First-principles data

| compound | symmetry | method | cell volume per atom [Å³/atom] | measured |
|---|---|---|---|---|
| Ge₂O₆Sn | C2, No. 5 | SevenNet-l3i5 (machine-learned potential) | 15.6 | - |
| 3R-MoS₂ | - | PET-OMAD-S+D3(BJ) (machine-learned potential) | 16.2 | volume 17.73 Å³/atom (diffraction) |
| AlGa3N4 | P-43m | PET-OMat-S (machine-learned potential) | 11.5 | - |
| CSi₂ | P3m1, No. 156 | PET-OMat-S (machine-learned potential) | 12.9 | - |
| O₅TiW | Pmn2₁, No. 31 | DFT (PBEsol) | 13.1 | - |
| BaCaO₆Ti₂ | Cm, No. 8 | DFT (LDA) | 11.8 | - |
| MoW₇ | P4̄m2, No. 115 | DFT (LDA) | 15.6 | - |
| GeSi₆Sn₅ | Cm, No. 8 | DFT (PBE) | 27.2 | - |
| FeSTeZr₆ | P6̄, No. 174 | DFT (LDA) | 18.6 | - |
| AlGa₂InSb₄ | Pm, No. 6 | revPBE+D3(BJ) | 30.0 | - |
| GeO₈SnTa₂ | I4̄, No. 82 | DFT (PBE) | 11.6 | - |
| Al₃In | Pmmm, No. 47 | DFT (PBE) | 19.6 | - |